At the WC level, zirconium nitride in P6₃/mmc, #194 (under biaxial strain of -0.8% in the (0001) plane) shows a computed band gap of 0.0 eV. In the lab, unstrained ZrN (Fm-3m) shows a band gap of 0 eV (a metal, no gap).
At the PBE level, TaNbCN in Pmm2, #25 (-1% uniaxial deformation along [010]) shows a computed band gap of 0.0 eV.
At the HSE06 level, InGaNSb in Pmm2 shows a computed band gap of 0.0 eV.
According to HSE06@PBE, sodium carbonate in C2/m, #12 (+3.6% biaxial strain in (100), no Poisson relaxation) has a computed band gap of 5.3 eV.
At the PBE level, ordered Si₀.₅Ge₂.₅N₄ in Pm, #6 (under biaxial strain of +1.6% in the (001) plane) shows a computed band gap of 1.9 eV.
At the PBE0@PBE level, a 2D sheet of tin diselenide shows a computed band gap of 2.1 eV.
At the vdW-DF level, Ti2PdZn in P4/mmm (-3% biaxial strain in the (001) plane, other dimensions held) shows a computed band gap of 0.0 eV.
According to rev-vdW-DF2, silicon diselenide in Ibam, #72 has a computed band gap of 1.4 eV. In the lab, SiSe2 (phase not stated) shows a band gap of 2.4 eV.